DFT results

Q: What does r2SCAN give for InSiS3 (space group Fdd2) (NSP calculation)?
A: The density ρ is 3.70 g/cm^3 and the crystal binding energy relative to isolated atoms is 3.83 eV/atom.

Q: What does r2SCAN give for gadolinium oxyfluoride (space group Cmcm)?
A: The formation enthalpy is -3.97 eV/atom.
Experiment gives GdOF (R-3m) a formation enthalpy of -1201 kJ/mol (powder, 298 K, oxide melt drop solution calorimetry).

Q: What does PBE give for lithium trifluoroberyllate (space group Ibam)?
A: The net magnetization is 0.00 μ_B/atom.

Q: What does the learned potential PET-MAD, at its own relaxed structure and not DFT's give for Sr2MgZr2O7 (space group Cmc2_1)?
A: The V0 (MLIP-relaxed structure) is 13.70 Å3/atom, the MLFF-predicted E_form after MLFF relaxation is -3.333 eV/atom and the energy relative to competing phases from a machine-learning potential at its own optimized geometries is 173 meV atom⁻¹.

Q: What does r²SCAN+U give for Co2O(PO4) (space group Pnma)?
A: The maximum altermagnetic splitting ΔE_max is 0.12 eV, the average altermagnetic spin splitting is 0.015 eV and the altermagnetic (AM) stabilisation energy ΔE = min(E_non-AM) − min(EAM) is 16.6 meV per magnetic atom.

Task: estimate the r2SCAN result for V4CrC4 (space group I4/m).
Answer: net magnetization 0.00 μ_B/atom

Task: estimate the PBEsol result for MgCoIO6 (space group P312) (compare: mixture).
Answer: V0 (PBEsol) 10.58 Å3/atom and E_f (PBEsol) -1.158 eV/atom

Task: estimate the r2SCAN result for Fe2TaIn (space group Fm-3m) (NSP calculation).
Answer: density ρ 12.07 g/cm^3 and crystal binding energy relative to isolated atoms 4.76 eV/atom

Task: estimate the r2SCAN result for NbNiPt (space group I4mm).
Answer: volume 14.7 Å3/atom

Q: What does r2SCAN give for BiMnO3 (space group C2/c)?
A: The calculated band gap is 0.00 eV.
When it is measured, the band gap is 0.9 eV (monoclinic distorted perovskite, powder, soft X-ray emission and absorption).

Q: What does LDA against the same mixture relaxed again give for CaMnTc2O6 (space group R3) (compare: mixture)?
A: The LDA energy relative to the mixture of competing phases is 144 meV atom⁻¹.

Q: What does r2SCAN give for Ac2Cu2O5 (space group P42/mmc)?
A: The largest local moment is 0.50 Bohr magnetons, the saturation magnetisation μ_0M_s is 0.00 T and the energy of the lowest non-ferromagnetic order relative to the ferromagnetic state is -53 meV per magnetic atom.

Q: What does r²SCAN+U+rVV10 give for Fe(OH)3·H2O (space group Pc)?
A: The volume is 6.9 Å3/atom.

Q: What does r2SCAN give for K4Mn5Fe3As8 (space group C222)?
A: The volume is 22.9 Å3/atom.

Task: estimate the r2SCAN result for Cs2KLaF6 (space group Fm-3m).
Answer: density ρ 4.05 g/cm^3, energy relative to competing phases 34 meV atom⁻¹ and crystal binding energy relative to isolated atoms 4.67 eV/atom

Task: estimate the r²SCAN+rVV10 result for SrAs2O6 (space group P-31m).
Answer: formation enthalpy -2.00 eV/atom

Q: What does r2SCAN give for CsCd4Bi3 (space group P4/mmm) (NSP calculation)?
A: The bulk modulus is 22 GPa.

Task: estimate the PBEsol, quasi-harmonic to first order result for KCu4Se4 (space group Cmmm).
Answer: average linear thermal expansion coefficient at room temperature (PBEsol) 25.0 ppm/K, PBEsol Grüneisen parameter γ at room temperature 0.83, αa at room temperature (PBEsol) 19.9 ppm/K, PBEsol thermal expansion coefficient of lattice parameter b at room temperature 33.9 ppm/K and PBEsol thermal expansion coefficient of lattice parameter c at room temperature 21.3 ppm/K

Q: What does DD-r²SCANH with spin-orbit coupling give for chalcopyrite CdSiAs2 (space group I-42d)?
A: The calculated band gap is 1.54 eV.
In experiments on it, the band gap is 1.6 eV.

Task: estimate the PBE result for MgWN2 (space group P63/mmc).
Answer: net magnetization 0.00 μ_B/atom

Task: estimate the r2SCAN result for Cs4Au3F13 (space group C2/m).
Answer: volume 20.1 Å3/atom

Task: estimate the r2SCAN result for lead zinc tungstate (space group Fm-3m).
Answer: net magnetization 0.00 μ_B/atom

Q: What does r²SCAN+U+rVV10 give for NaMnVO4 (space group Pnma)?
A: The largest local moment is 4.12 Bohr magnetons, the saturation magnetisation μ_0M_s is 0.00 T and the energy of the lowest non-ferromagnetic order relative to the ferromagnetic state is -5 meV per magnetic atom.

Task: estimate the evGW0 from r²SCAN result for RbLiBeF4 (space group P6_3).
Answer: minimum direct band gap (evGW0) 12.67 eV

Q: What does G₀W₀@r²SCAN, before the exciton give for BaTh2PN5 (space group I4/mcm)?
A: The calculated Eg (G0W0, no excitonic correction) is 2.45 eV.

Q: What does HSE06 give for Cs2SnGeCl6 (space group Fm-3m)?
A: The calculated minimum direct band gap is 1.20 eV.

Q: What does r2SCAN give for Mn2FeMoO6 (space group R3)?
A: The density ρ is 5.51 g/cm^3, the energy relative to competing phases is 81 meV atom⁻¹, the crystal binding energy relative to isolated atoms is 5.30 eV/atom and the total density of states (TDOS) at EF is 0.32 per eV per atom.

Q: What does r²SCAN+U give for CsFeF5 (space group P4/mmm)?
A: The formation enthalpy is -2.51 eV/atom.

Q: What does r2SCAN give for Li3Al6O8 (space group P-3m1)?
A: The volume is 9.0 Å3/atom.

Q: What does PBE give for K3Fe2Si2O8 (space group P-4)?
A: The density ρ is 2.84 g/cm^3, the energy relative to competing phases is 36 meV atom⁻¹, the crystal binding energy relative to isolated atoms is 5.13 eV/atom and the total density of states (TDOS) at EF is 0.68 per eV per atom.

Task: estimate the PBE result for Rb2LuCl5 (space group C2).
Answer: density ρ 3.32 g/cm^3, energy relative to competing phases 7 meV atom⁻¹ and crystal binding energy relative to isolated atoms 3.79 eV/atom

Q: What does r2SCAN give for Ta5Co3Sn4 (space group P-43m)?
A: The density ρ is 11.39 g/cm^3, the energy relative to competing phases is 362 meV atom⁻¹, the crystal binding energy relative to isolated atoms is 5.43 eV/atom and the total density of states (TDOS) at EF is 0.73 per eV per atom.